Computed values

α-ILiO3 by r2SCAN (remark: without LO-TO splitting) => top zone-centre optical mode 815 1/cm [experimental value: highest zone-centre phonon = 848 cm⁻¹ (single crystal, E1 polar mode, Raman)]
GeO (space group Pmn21, no. 31) by r2SCAN => powder SHG coefficient 18.4 pm/V, max. d_SHG (all polarizations parallel) 30.9 pm/V, Miller's rule coefficient Δ 0.131 pm/V
SrTiO3 (space group P4mm) by r2SCAN (remark: has imaginary modes; without LO-TO splitting) => top zone-centre optical mode 549 1/cm [experimental value: SrTiO3 (cubic perovskite, Pm-3m): highest zone-centre phonon = 546 cm⁻¹ (earlier experimental reports)]
RbCdAuS2 (space group Pcca) by r2SCAN+rVV10 and r2SCAN => electron Fröhlich parameter α_e 1.80, e⁻ polaron binding energy 35 meV, m*_pol (electron) 0.58 m0, hole polaron coupling constant (Froehlich alpha) 2.67, hole-polaron binding energy E_b 53 meV, hole polaron effective mass 1.6 m0